TaNb2C3 (Immm, No. 71)
functional: DFT (r2SCAN)
computed energy band gap: 0.0 eV

GeSi5 (P3m1, No. 156), point defect Li_i^{0}, 24-atom cell, Ge-rich
functional: PET-OMat-S (machine-learned potential)
E_form: 0.3 eV

(100)-oriented LiBeP surface (P4/nmm, No. 129), 3.6 Å film
functional: HSE06@PBE
ionization potential: 4.5 eV

Ga2AlP3 (Cc, No. 9)
functional: DFT (r2SCAN)
cell parameter a: 11.54 Å
cell parameter along the b axis: 6.665 Å
lattice parameter c: 7.416 Å
mass per unit volume: 3.531 g/cm^3
average nearest-neighbor distance: 2.360 Å
angle between the a and c axes of the conventional cell: 121.2 degrees

Pd (Fm-3m)
functional: DFT (PBEsol)
average volume per atom: 15 Å3/atom
experimental value: volume = 14.71 Å³/atom (diffraction)

SnPtS2Se2 (P2/m, No. 10), sheet, 3 layers
functional: DFT (LDA)
computed energy band gap: 0.9 eV

(010)-oriented Pt2GeSi surface (Pmc21, No. 26), 18.1 Å film
functional: DFT (PBEsol)
density of electronic states g(E) within roughly 0.2 eV on either side of the Fermi level: 0.398 states/eV per atom

(110)-oriented K2ClBr surface (P4/mmm, No. 123), 13.1 Å film
functional: PET-OMat-S (machine-learned potential)
surface energy per unit area: 0.1 J/m2

WN (P3m1), O substituting for N, under +1.2% of biaxial strain in the (0001) plane, 1 in 18
functional: DFT (PBE)
density of electronic states g(E) within roughly 0.4 eV on either side of the Fermi level: 0.468 states/eV per atom

arsenopyrite (FeAsS), (010) surface plane, 14.0 Å film
functional: DFT (r2SCAN)
remark: doubtful: it includes the strain energy of another functional's geometry
surface energy per unit area: 1.3 J/m2

(010)-oriented Ca2AgSi surface (Amm2, No. 38), 3.9 Å film
functional: DFT (LDA)
density of electronic states g(E) within roughly 0.2 eV on either side of the Fermi level: 0.725 states/eV per atom

Cs2SnGeBr4Cl2 (Pmmm, No. 47)
functional: DFT (PBEsol)
mean nearest-neighbour (NN) distance of chlorine for a coordination number of 2: 2.752 Å

Al2NP (P3m1, No. 156)
functional: DFT (PBE)
remark: doubtful
c44: 51.88 GPa
isotropic Poisson ratio (VRH): 0.285
hardness (Vickers, empirical estimate): 8.416 GPa
polycrystalline longitudinal sound velocity: 8.303 km/s
transverse wave speed cT in a polycrystalline solid: 4.551 km/s
elastic-constant Debye temperature TD: 609.0 K

(110)-oriented ZrCrRu2 surface (P4/mmm, No. 123), 4.5 Å film
functional: DFT (PBE)
magnetic moment: 0.5 μB/atom

Zr3CN2 (Immm, No. 71)
functional: PET-OMat-S (machine-learned potential)
incompressibility: 233 GPa

(101)-oriented KNi2S2 surface (I4/mmm, No. 139), 11.0 Å film
functional: DFT (r2SCAN)
magnetic moment: 0.4 μB/atom

alpha-GeSe (Pnma, No. 62), sheet, 3 layers
functional: DFT (r2SCAN)
ionization potential: 4.7 eV
experimental value: GeSe (orthorhombic layered, Pnma): ionisation energy = 5.48 eV (XPS)

Hf2ZrSnSi4O16 (P-4m2, No. 115)
functional: SevenNet-0 (machine-learned potential)
incompressibility: 205 GPa

Mg2TiGeO6 (R3, No. 146)
functional: MACE-MPA-0 (machine-learned potential)
transverse wave speed cT in a polycrystalline solid: 4.401 km/s
elastic-constant Debye temperature TD: 669.6 K

BN (P-6m2, No. 187), sheet, 2 layers
functional: hybrid DFT (HSE06)
computed lowest direct band-gap energy E_dir: 5.936 eV
experimental value: BN (hexagonal (layered), P63/mmc): smallest direct gap = 6.42 eV (film, 300 K, photocurrent excitation spectroscopy)

(11-20)-oriented In2AlP2As surface (P3m1, No. 156), 6.2 Å film
functional: r2SCAN+D3(BJ)
computed energy band gap: 0.9 eV

InAlS3 (Cc, No. 9)
functional: PET-OMAD-S (machine-learned potential)
average volume per atom: 24 Å3/atom

(100)-oriented LaFe2AsN surface (Cmcm, No. 63), 5.8 Å film
functional: DFT (PBEsol)
remark: doubtful
workfunction: 3.8 eV

Ta2Nb2CN3 (P3m1, No. 156)
functional: DFT (PBE)
cell parameter a: 2.980 Å
lattice parameter c: 11.53 Å

(010)-oriented SnGe4Si surface (Imm2, No. 44), 6.2 Å film, hydrogen-capped
functional: DFT (PBE)
EA: 3.5 eV

PbSnO2 (Imma, No. 74), sheet, 1 layer
functional: rev-vdW-DF2
average nearest-neighbor distance: 2.255 Å
thickness between the outermost atoms: 2.553 Å
cell parameter a: 5.495 Å
cell parameter along the b axis: 5.512 Å

WMoAl10 (P312), neutral W-on-Al antisite (site 5 of 5), 36-atom cell
functional: DFT (PBE)
average outward displacement of the defect's nearest neighbors: -0.018 Å
maximum host-atom displacement: 0.059 Å

rock-salt ZrN (Fm-3m), (001) surface, 6.8 Å film
functional: MACE-MPA-0 (machine-learned potential)
surface energy per unit area: 1.4 J/m2

InVO3 (R32, No. 155)
functional: DFT (PBE)
density of electronic states g(E) within roughly 0.4 eV on either side of the Fermi level: 0.456 states/eV per atom
spin polarization near EF: 97.29 %
modulus of rigidity (Hill average): 60.37 GPa
Hill-averaged Young's modulus: 162.6 GPa
c11: 278.6 GPa
c12: 161.1 GPa

Ga2SeS (P-3m1, No. 164)
functional: GLLB-SC
computed lowest direct band-gap energy E_dir: 2.115 eV

Al6P5As (P3m1, No. 156), point defect V_P^{0} (site 2 of 5), 48-atom cell
functional: DFT (PBEsol)
remark: doubtful: the moment doesn't fit the electron count, so bands are partly filled on this k-mesh
total spin magnetic moment of the cell: 0.778 μ_B
maximum local spin moment: 0.042 μ_B

MoNbS4, sheet
functional: DFT (PBEsol)
remark: doubtful
density of electronic states g(E) within roughly 0.4 eV on either side of the Fermi level: 0.463 states/eV per atom